DFT results

crystal, space group, experimental value, theory, volume [Å³/atom]
AsBaHO3, "P2_1/m, no. 11", -, r²SCAN, 15.0
baddeleyite (zirconia), -, volume 11.74 Å³/atom (diffraction), r²SCAN, 11.8